- Hf3ZrN2S2 [P3m1]: r2SCAN V/N 15 Å^3/atom
- 3R-NbS2, [11-20], [1-100] shear strain component = +0.75%: r2SCAN+D3(BJ) mean nearest-neighbour distance 2.469 angstrom, shortest Nb nearest-neighbour distance 2.468 angstrom, largest Nb–ligand distance in the first coordination shell 2.477 angstrom
- Ga3AlAs2N2 [Cmm2]: HSE06 N(E) within ~0.2 eV of EF 0.052 states/eV per atom
- LaPtSi [I41md], -1.5% biaxial strain in the (001) plane: PBEsol min. optical phonon freq. at Γ (imag. as negative) 72.90 cm^-1
- SrCaO2 [R-3m]: PBEsol V/N 15 Å^3/atom
- TaSnSi2CGe3 [Cm]: HSE06 calculated band gap Eg 0.0 eV
- Zn4S3Se [P3m1]: r2SCAN (remark: without LO-TO splitting) ω_max(Γ) 337 cm^-1
- Cs2KRbPt2C4 [Cm]: PBEsol min. optical phonon freq. at Γ (imag. as negative) 32.43 cm^-1
- BaSiN2 [I-42d], (110) plane strained biaxially by +2.4%: PBEsol energy difference ΔE with respect to the unstrained lattice 6.895 meV per atom, average in-plane stress (σxx + σyy)/2 (tensile > 0) 3.172 GPa
- Hf4In2CO [P-3m1]: PBEsol formation energy -1.0 eV atom⁻¹
- Nb3TiC4 [Cmmm]: r2SCAN N(E) within ~0.2 eV of EF 0.343 states/eV per atom
- SrBrCl [F-43m]: PET-OMAD-S (machine-learned potential) G_VRH 10.23 GPa, aggregate Young's modulus Y (VRH) 27.87 GPa, frequency of the highest optical mode at Γ in the computed cell 160.0 cm^-1, E_mix (ref. SrCl2 and SrBr2, both Fm-3m) 15.70 meV per atom, Poisson's ratio (Voigt–Reuss–Hill average) 0.362, polycrystalline P-wave velocity 3.554 km/s
- NiBi2 [C2/m], ε_[001] = +0.8%, uniaxial: r2SCAN unit-cell edge length a 13.00 angstrom, b lattice parameter 4.050 angstrom, lattice constant c 5.606 angstrom, volumetric mass density 10.90 g/cm^3, mean nearest-neighbour distance 2.680 angstrom, shortest Bi nearest-neighbour distance 2.712 angstrom
- Y2C electride [R-3m]: HSE06 V/N 23 Å^3/atom [expt.: volume 22.71 Å³/atom (diffraction)]
- Pt6Ge2S [P-62m]: MACE-MPA-0 (machine-learned potential) (remark: doubtful: it relaxed to a cell whose proportions differ from the given one's by over 8%) min. optical phonon freq. at Γ (imag. as negative) -46.15 cm^-1
- Mg4ZnS2Te3 [Imm2]: MACE-MPA-0 (machine-learned potential) G_VRH 17.29 GPa, aggregate Young's modulus Y (VRH) 45.75 GPa, frequency of the highest optical mode at Γ in the computed cell 332.3 cm^-1, Poisson's ratio (Voigt–Reuss–Hill average) 0.323, polycrystalline P-wave velocity 4.343 km/s, vt (polycrystal) 2.221 km/s